{"formula": "monoclinic PtReS4", "sg": "P2/m, No. 10", "xc": "PET-OMAD-S (machine-learned potential)", "remark": "doubtful: it includes the strain energy of another functional's geometry", "formation energy from the elements [eV per atom]": -0.30}
{"formula": "BaMn2As2", "sg": "I4/mmm", "case": "+3% biaxial strain in the (110) plane", "xc": "DFT-r2SCAN", "calculated Eg [eV]": 0.44, "experimental value": "unstrained BaMn2As2 (I4/mmm): band gap 0.86 eV (single crystal, infrared transmission)"}
{"formula": "rhombohedral PbZnS2", "sg": "R-3m, No. 166", "xc": "DFT-PBE", "compression modulus [GPa]": 67}
{"formula": "tetragonal In2PAs", "sg": "P-4m2, No. 115", "xc": "DFT-r2SCAN", "calculated minimum vertical band gap [eV]": 0.528}
{"formula": "trigonal Cd4SSeTe2", "sg": "P3m1, No. 156", "case": "+1.5% equibiaxial strain in (0001)", "xc": "DFT-PBEsol", "remark": "doubtful: the gap is so narrow that the bands may be crossed or inverted", "calculated Eg [eV]": 0.10}
{"formula": "rhombohedral RbTe2Se6", "sg": "R-3m, No. 166", "case": "external pressure of 1 GPa", "xc": "rev-vdW-DF2", "volume per atom [Å^3/atom]": 34.1}
{"formula": "InBiSb4Se6Te3", "case": "sheet", "xc": "r2SCAN+D4", "remark": "doubtful", "electron affinity [eV]": 4.71}
{"formula": "rhombohedral Zr3Nb3SnSb", "sg": "R3, No. 146", "case": "[1-100], [0001] shear strain component = +1.12%", "xc": "DFT-PBEsol", "DOS within ~0.2 eV of EF [states/eV per atom]": 1.357, "E_strained − E_unstrained [meV/atom]": 0.239, "σ_shear [GPa]": 0.424}
{"formula": "monoclinic Ge2STe", "sg": "Cm, No. 8", "case": "uniaxial strain ∥ [100]: +1.2%", "xc": "DFT-HSE06", "calculated minimum vertical band gap [eV]": 1.026}
{"formula": "hcp ruthenium", "sg": "P6_3/mmc, No. 194", "case": "-0.8% equibiaxial strain in (10-10)", "xc": "GFN1-xTB (tight binding)", "E_strained − E_unstrained [meV/atom]": 2.303, "mean in-plane stress σ∥ (positive = tensile) [GPa]": -4.065}
{"formula": "hexagonal lanthanum chloride", "case": "(0001)-plane biaxial strain: +3.6%, cell clamped out of plane", "xc": "MACE-MPA-0 (machine-learned potential)", "E_strained − E_unstrained [meV/atom]": 11.91, "mean in-plane stress σ∥ (positive = tensile) [GPa]": 1.667}
{"formula": "orthorhombic Ag2InAlSe4", "sg": "Aem2, No. 39", "xc": "DFT-PBEsol", "crystallographic density Dx [g/cm3]": 5.417, "mean nearest-neighbor separation [angstrom]": 2.462, "lattice parameter along the a axis [angstrom]": 8.440, "lattice constant b [angstrom]": 8.457, "c-axis length [angstrom]": 11.57}
{"formula": "monoclinic TiCu3O4", "sg": "P2/m, No. 10", "xc": "DFT-PBEsol", "volume per atom [Å^3/atom]": 11.3}
{"formula": "H2InFeSe4", "sg": "Pm", "xc": "DFT (LDA)", "volume per atom [Å^3/atom]": 18.8}
{"formula": "monoclinic MgSn3O4", "sg": "Cm, No. 8", "case": "[001] axis strained by +2.4%, remaining dimensions unchanged", "xc": "SevenNet-l3i5+D3(BJ) (machine-learned potential)", "remark": "doubtful: it relaxed to a cell whose proportions differ from the given one's by over 8%; without LO-TO splitting", "ω_max(Γ) [cm⁻¹]": 460}
{"formula": "rhombohedral Ba3Cu3SiGe2", "sg": "R32, No. 155", "xc": "DFT-PBE", "crystallographic density Dx [g/cm3]": 5.482, "mean nearest-neighbor separation [angstrom]": 2.776, "lattice parameter along the a axis [angstrom]": 7.373, "c-axis length [angstrom]": 14.97, "average Cu-site bond length (3 nearest neighbors) [angstrom]": 2.458}
{"formula": "Na2CuNbO4", "sg": "P-6m2", "xc": "MACE-MPA-0 (machine-learned potential)", "lowest q = 0 optical phonon frequency ν_opt (minus sign if imaginary) [cm⁻¹]": -54.04}
{"formula": "orthorhombic SnGe2HfO8", "sg": "Cmm2, No. 35", "xc": "DFT-PBEsol", "direction-averaged hole mass mh (harmonic mean) [m0]": 1.634}
{"formula": "rhombohedral sodium tetrachloroindate", "sg": "R-3m, No. 166", "case": "external pressure of 1.5 GPa", "xc": "DFT (LDA)", "calculated minimum vertical band gap [eV]": 2.334}
{"formula": "L12 Fe3Ga", "case": "treated as non-magnetic", "xc": "DFT-PBEsol", "volume per atom [Å^3/atom]": 11.0, "experimental value": "Fe3Ga (Pm-3m): volume 12.45 Å³/atom (diffraction)"}
{"formula": "tetragonal yttrium tantalate", "sg": "P-4m2, No. 115", "xc": "DFT-PBE", "formation energy from the elements [eV per atom]": -3.03, "experimental value": "YTaO4 (M' monoclinic, P2/c): formation enthalpy -2067 kJ/mol, or -3.571 eV/atom (powder, 298 K, oxide melt solution calorimetry with literature oxide enthalpies)"}
{"formula": "cubic Cs2LiSbI6", "sg": "Fm-3m, No. 225", "xc": "SevenNet-0 (machine-learned potential)", "volume per atom [Å^3/atom]": 44.8}
{"formula": "triclinic HfZrCl8", "sg": "P-1, No. 2", "case": "-1.2% equibiaxial strain in (100)", "xc": "PBE+D3(BJ)", "E_strained − E_unstrained [meV/atom]": 0.546, "mean in-plane stress σ∥ (positive = tensile) [GPa]": -0.189}
{"formula": "triclinic Te4Se5", "sg": "P1, No. 1", "case": "(100)-plane biaxial strain: +1.5%, cell clamped out of plane", "xc": "DFT-PBEsol", "E_strained − E_unstrained [meV/atom]": 2.958, "mean in-plane stress σ∥ (positive = tensile) [GPa]": 1.160}